First-principles data

Formula	Symmetry	System	experiment	Method	Result
MgZn3C4N8	R-3m	-	-	LDA	theoretical smallest valence-to-conduction band gap at the same k-point 2.453 eV
MgZn6S6Se	R3m	biaxially strained by +2% in the (0001) plane	-	HSE06	theoretical smallest valence-to-conduction band gap at the same k-point 2.770 eV
B7N3P3As	Imm2	uniaxial [001] strain of +2.4%	-	M06	theoretical smallest valence-to-conduction band gap at the same k-point 2.289 eV
2H-YCuO2	P63/mmc	+1.2% biaxial strain in the (10-10) plane	-	PBEsol	theoretical smallest valence-to-conduction band gap at the same k-point 2.689 eV
CaAgTeF	P4/nmm	uniaxial [001] strain of -0.5%	-	DD-r2SCANH	theoretical smallest valence-to-conduction band gap at the same k-point 2.576 eV
ordered PbS0.25Se0.75	Cmmm	-	-	HSE06	theoretical smallest valence-to-conduction band gap at the same k-point 0.767 eV
C5H7N11O6	P-1	-	-	DD-r2SCANH	theoretical smallest valence-to-conduction band gap at the same k-point 4.411 eV
CdZrO3	Pnma	under an applied pressure of 5 GPa	-	HSE06	theoretical smallest valence-to-conduction band gap at the same k-point 4.297 eV
KTlCdHfS4	I222	-	-	SCAN	theoretical smallest valence-to-conduction band gap at the same k-point 3.127 eV
anti-ReO3 Cu3N	-	-	Cu3N (Pm-3m): smallest direct gap 1.79 eV (direct Tauc gap, N-rich film sputtered in pure N2 at 3.5 Pa, surface oxidised, transmission)	B3LYP	theoretical smallest valence-to-conduction band gap at the same k-point 2.380 eV
CaF2	Fm-3m	biaxially strained by +1.5% in the (110) plane	unstrained CaF2 (Fm-3m): smallest direct gap 12.1 eV (far-UV reflectance)	r2SCAN	theoretical smallest valence-to-conduction band gap at the same k-point 8.134 eV
C18H10Cl2O2S2	P-1	-	optical gap 2.08 eV (295 K, optical spectroscopy)	r2SCAN0	theoretical smallest valence-to-conduction band gap at the same k-point 2.846 eV
SiC	P3m1	-1% uniaxial strain along [1-100]	unstrained SiC (cubic, F-43m): smallest direct gap 6.0 eV (300 K)	r2SCAN	theoretical smallest valence-to-conduction band gap at the same k-point 3.271 eV
Sc6TeO12	R-3	-	-	GW (G₀W₀@PBE)	theoretical smallest valence-to-conduction band gap at the same k-point 5.808 eV; optical transition energy (median) 10.27 eV
Na2CO3	P63/mmc	biaxially strained by -1.5% in the (0001) plane	-	HSE06	theoretical smallest valence-to-conduction band gap at the same k-point 4.954 eV; E(ε) − E(0) 2.379 meV atom⁻¹; average in-plane stress (tensile positive) -2.091 GPa
ZrS2	-	freestanding sheet	-	HSE06	theoretical smallest valence-to-conduction band gap at the same k-point 2.630 eV